WN in P63mc / r2SCAN meta-GGA / theoretical density: 14.06 g/cm³ / nearest-neighbor distance averaged over all atoms: 1.992 angstrom / lattice constant a: 2.898 angstrom / cell parameter along the c axis: 6.423 angstrom / minimum distance from W to any other atom: 1.992 angstrom; vs lab value: WN (phase not stated): density 15940 kg/m³
Ge₅HfN₈ in R3̄m / DFT (PBEsol) (remark: doubtful: two programs disagree under PBEsol) / enthalpy of formation: -0.26 eV per atom
Tl₂MgCa in Fm3̄m / HSE06 hybrid DFT (remark: doubtful: it includes the strain energy of another functional's geometry) / enthalpy of formation: -0.30 eV per atom
molybdenum trioxide in Cc / HSE06 hybrid DFT (remark: doubtful) / calculated lowest direct band-gap energy E_dir: 3.635 eV; vs lab value: MoO3 (orthorhombic alpha-MoO3, Pnma): smallest direct gap 3.2 eV (nanostructure, diffuse reflectance spectroscopy)
AlHgSbTe in R3m / evGW0@r²SCAN / calculated lowest direct band-gap energy E_dir: 1.022 eV
InAuS₂ in R3̄m / DFT (PBEsol) / K0: 67 GPa
GaLaLi₂O₄ in I4̄2m / HSEsol / calculated bandgap energy: 6.02 eV
ZnKRbO₂ in I4mm / GW (G0W0@HSE06) / calculated bandgap energy: 4.56 eV
CuAu-ordered AlGaN₂, at 7.5 GPa / PBE0 / calculated lowest direct band-gap energy E_dir: 5.189 eV
NbTaHfC₃ in P3m1, under biaxial strain of +1.2% in the (112̄0) plane / r2SCAN meta-GGA / cell volume per atom: 11.8 Å3/atom
Ca2SSe in R-3m, +0.75% biaxial strain in the (0001) plane / OFR2 / energy relative to the unstrained structure: 0.993 meV per atom / avg. in-plane stress (+ = tension): 0.826 GPa
WNb in Cmm2 / DFT (PBEsol) / cell volume per atom: 16.5 Å3/atom
copper aluminum oxide in C2/m / DFT (PBEsol) / cell volume per atom: 9.9 Å3/atom; vs lab value: CuAlO2 (R-3m): volume 10.04 Å³/atom (diffraction)
SnGaYLa in Amm2, at the lattice parameters of LaYGaAl / HSE06 hybrid DFT / calculated bandgap energy: 0.00 eV
ZnMg₅S₃Se₃ in R3 / r2SCAN meta-GGA / cell volume per atom: 23.9 Å3/atom
ScGa₃O₆ in R3̄ / GW (G0W0@HSE06) / calculated lowest direct band-gap energy E_dir: 5.225 eV
zinc germanium nitride in R3̄m, under biaxial strain of +2% in the (101̄0) plane / DFT (PBEsol) / energy relative to the unstrained structure: 8.007 meV per atom / avg. in-plane stress (+ = tension): 4.442 GPa
sodium bismuth sulfide in R3̄m, at the lattice parameters of NaDyS₂ / DFT (PBEsol) / nearest-neighbor distance averaged over all atoms: 2.795 angstrom / Bi-site bond length averaged over the 6 nearest neighbours: 2.787 angstrom
KHIBr in P6₃mc / rMGGAC / calculated bandgap energy: 5.55 eV
Ti3Ru3IrRh2Al3 in Imm2 / HSE06 hybrid DFT / K0: 242 GPa
AuIrLa in P6̄m2 / DFT (PBEsol) / calculated bandgap energy: 0.00 eV
CrFeCoPb in F-43m / DFT-LDA / cell volume per atom: 13.0 Å3/atom
PtSnZrSe₆ in Cm / HSE06+D3(BJ) / calculated lowest direct band-gap energy E_dir: 1.202 eV / reciprocal of the direction-averaged inverse hole effective mass: 0.345 m0
nickel perrhenate in P3̄m1, ε_biax = +3% in the (0001) plane, all other strains zero / HSE06 hybrid DFT / calculated bandgap energy: 5.11 eV